ScAu5 in #216 by DFT (PBEsol) => B_0 150 GPa
Ti2Ru3AgAl2 in P4/mmm by r2SCAN+SOC => E_form -0.7 eV atom⁻¹
Ta5Mo in #164 by hybrid DFT (HSE06) => elastic stiffness c33 299.7 GPa, elastic stiffness c44 82.74 GPa, ν_VRH 0.350, longitudinal sound velocity v_l (polycrystalline) 4.430 km/s, speed of sound (shear waves, polycrystal) 2.130 km/s, Debye temperature (elastic) 274.0 K
Na3MnH6 in R-3, -2.4% biaxial strain in the (11-20) plane by CHGNet 0.3.0 (machine-learned potential) => strain energy 0.866 meV/atom, avg. in-plane stress (+ = tension) -1.175 GPa
HgMg4S2Te3 in #160 by hybrid DFT (HSE06) => theoretical bandgap energy 1.2 eV
GeSi5C2 in #38, at 4.5 GPa by GFN1-xTB (tight binding) => lowest zone-center optical phonon frequency (negative if imaginary) 50.42 cm⁻¹
InAlP2 in P3m1, -0.75% uniaxial strain along [0001] by TASK => theoretical bandgap energy 2.4 eV [experimental value: Al0.5In0.5P (alloy, F-43m): smallest direct gap = 2.69 eV (film, 5 K)]
CsGaSe2 in #15 by DFT (LDA) => E_form -1.0 eV atom⁻¹
SnMgSSe in #115 by DFT (PBEsol) => cell volume per atom 29 Å^3/atom
Ru7Rh in #42 by DFT (r2SCAN) => bulk resistivity at room temperature 9 μΩ·cm
CsBaSb in #129 by PET-OMat-S+D3(BJ) (machine-learned potential) (remark: without LO-TO splitting) => ω_max(Γ) 101 cm⁻¹
In2TlAl2Sb5 in Imm2, at 3 GPa by DFT (r2SCAN) => cell volume per atom 31 Å^3/atom
NiIn2 in Fm-3m by SCAN+rVV10 => cell volume per atom 19 Å^3/atom
BeMgSn2As4 in #121 by DFT (PBEsol) => E_form -0.2 eV atom⁻¹
Mo2CGe in #160 by DFT (r2SCAN) => basal-plane ρλ 8.232 10⁻¹⁶ Ω m², out-of-plane (c-axis) ρλ product 13.65 10⁻¹⁶ Ω m²
MgTlO6I in #149, at 4 GPa by M08-SO => theoretical bandgap energy 5.1 eV